Calculated properties

MgGa<sub>2</sub>SiP<sub>4</sub> (103) surface (I-42m) / r2SCAN / surface energy 0.97 J/m2
Mn7FeO16(NO2) (P1), element: O / r2SCAN+U, with a core hole and no reference / mean O 1s binding energy with a core hole in r2SCAN+U 529.03 eV
TlGeTaO<sub>5</sub> (Pnma) / r2SCAN / energy of formation -2.17 eV/atom
Cs<sub>2</sub>HgCdBr<sub>6</sub> (Fm-3m), temperature: 600, bands: hse06, doping: 21 / r2SCAN's bands fitted to HSE06's (with spin-orbit coupling) / band gap of the bands used, in HSE06 with spin-orbit coupling, negative for an overlap 0.58 eV
PbCu6O8 (Fm-3m) / r2SCAN+U / lead of parallel spins over the best other order -52 meV per magnetic atom
InAs (indium(III) arsenide) / HSE06+D3 / volume 27.3 Å³/atom; vs measured: volume 27.79 Å³/atom (diffraction)
MgZrSb (P4/nmm) / r2SCAN / net moment 0.00 μB/atom
Nd<sub>3</sub>Th (Pm-3m) / r2SCAN / logarithmic mean energy of the phonons that couple in r2SCAN 7.4 meV / London penetration depth without defects in r2SCAN 64 nm / coherence length without defects in r2SCAN 35 nm / spread of the superconducting gap over the Fermi surface in r2SCAN 25 % / product of λ and the phonons' mean square energy in r2SCAN 81 meV²
Cs4CuSbTe (R3m), temperature: 300 / Boltzmann equation in PET-MAD, on a structure that the potential relaxed and DFT didn't / mean width of the phonons, as a share of their frequency, at 300 K by the Boltzmann equation in a learned potential 8.69 %
rhombohedral bismuth iodide / HSE06 / calculated least direct gap 3.13 eV; vs measured: smallest direct gap 1.96 eV (single crystal, spectroscopic ellipsometry)
Si<sub>5</sub>C<sub>2</sub>N<sub>4</sub> (P31m) / HSE06 / energy of formation -0.83 eV/atom
Na<sub>3</sub>LaTa<sub>4</sub>O<sub>12</sub> (Im-3) / PBEsol / density 7.71 g/cm³ / states at Fermi level 0.19 per eV per atom